We ran GGA-PBEsol on rhombohedral Ir3Hf2Y2 [R-3m] and found that its mean atomic volume is 20 A^3/atom.
We ran GGA-PBEsol on tetragonal Rh2ScLuTe2 [P-4m2] and found that its mean atomic volume is 21 A^3/atom.
We ran N12 on hexagonal Ni3Co [P-6m2] and found that its mean atomic volume is 10 A^3/atom.
When orthorhombic BAl4AsSb4 [Imm2] is calculated with GGA-PBEsol, the mean atomic volume is 26 A^3/atom.
When orthorhombic TaTe3Se [Ama2] is calculated with HSE, the mean atomic volume is 28 A^3/atom.
When orthorhombic AlPt2 [Pnma] (ε_biax = -2.4% in the (010) plane) is calculated with PET-MAD-S 1.6 (machine-learned potential), the mean atomic volume is 14 A^3/atom.
When monoclinic Hg2Cd3Se2Te3 [Cm] (ε_biax = +1.6% in the (001) plane) is calculated with Stillinger-Weber (force field), the mean atomic volume is 32 A^3/atom.
We ran r²SCAN on monoclinic Ir7CoRu4 [C2] and found that its mean atomic volume is 14 A^3/atom.
We ran PET-OMat-S (machine-learned potential) on tetragonal CuRuMg2 [P4/mmm] and found that its mean atomic volume is 15 A^3/atom.
When orthorhombic Mo3W2Ta3 [Pmmm] (ε_biax = +1% in the (001) plane) is calculated with rev-vdW-DF2, the mean atomic volume is 17 A^3/atom.
When tetragonal CoIr2MgC [P4/mmm] is calculated with SevenNet-l3i5 (machine-learned potential), the mean atomic volume is 13 A^3/atom.
We ran BEEF-vdW on trigonal Ga2In2SSe5 [P-3m1] and found that its mean atomic volume is 26 A^3/atom.
We ran PET-OMAD-S (machine-learned potential) on rhombohedral Hg2CdS2Se [R3m] (ε_biax = -2.25% in the (0001) plane) and found that its mean atomic volume is 26 A^3/atom.
We ran r²SCAN on Rh4CuAl3 [Pmmm] (at 1.5 GPa) and found that its mean atomic volume is 13 A^3/atom.
When hexagonal Al3NiCoIrZr3 [P-6] is calculated with r²SCAN, the mean atomic volume is 16 A^3/atom.
We ran GGA-PBEsol on tetragonal P2O2Te [I4/mmm] and found that its mean atomic volume is 14 A^3/atom.
When Mg3V2Se8 [R-3m] is calculated with PET-OMAD-S (machine-learned potential), the mean atomic volume is 25 A^3/atom.
When rhombohedral AlAgBa2 [R3m] is calculated with SOGGA, the mean atomic volume is 39 A^3/atom.
We ran CHGNet 0.3.0 (machine-learned potential) on rhombohedral Mo3Cr3Si2 [R-3] (+1% [1-100] uniaxial strain) and found that its mean atomic volume is 13 A^3/atom.
When AlB3As4 [R3m] (+2% uniaxial strain along [1-100]) is calculated with MACE-MPA-0 (machine-learned potential), the mean atomic volume is 16 A^3/atom.
When rhombohedral TaSm6O12 [R-3] is calculated with GGA-PBEsol, the mean atomic volume is 14 A^3/atom.
When tetragonal AlGeTaO6 [P42nm] (+3% [001] uniaxial strain) is calculated with GGA-PBEsol, the mean atomic volume is 10 A^3/atom.
When orthorhombic GaHgZnV [Amm2] is calculated with GGA-PBEsol, the mean atomic volume is 15 A^3/atom.
We ran r²SCAN+D3(BJ) on trigonal ZrP2O6H2 [P-3m1] (ε_biax = -1.6% in the (0001) plane) and found that its mean atomic volume is 12 A^3/atom. As measured, unstrained ZrP2O6H2 (P-3m1) has a volume of 12.89 Å³/atom (diffraction).
We ran HISS+SOC on tetragonal Pb4TiZr4Sc [P4/m] and found that its mean atomic volume is 23 A^3/atom.
When trigonal Sn4HfSe10 [P-3m1] (ε_biax = -1% in the (0001) plane) is calculated with r²SCAN+D3(BJ), the mean atomic volume is 26 A^3/atom.
When MoS2 [R-3m] is calculated with rVV10, the mean atomic volume is 20 A^3/atom. In the lab, MoS2 (R3m) shows a volume of 17.73 Å³/atom (diffraction).
We ran r²SCAN on monoclinic Sn4Sc5 [C2/m] and found that its mean atomic volume is 23 A^3/atom.
We ran GGA-PBEsol on rhombohedral Cu3TeSe3Br [R3m] and found that its mean atomic volume is 23 A^3/atom.
We ran WC on CdZn3O4 [P-4m2] and found that its mean atomic volume is 13 A^3/atom.
We ran GGA-PBEsol on monoclinic ordered Mo0.25W0.75Rh2 [Pm] and found that its mean atomic volume is 14 A^3/atom.
We ran GGA-PBEsol on Cs2RhF5 [P4/mmm] and found that its mean atomic volume is 21 A^3/atom.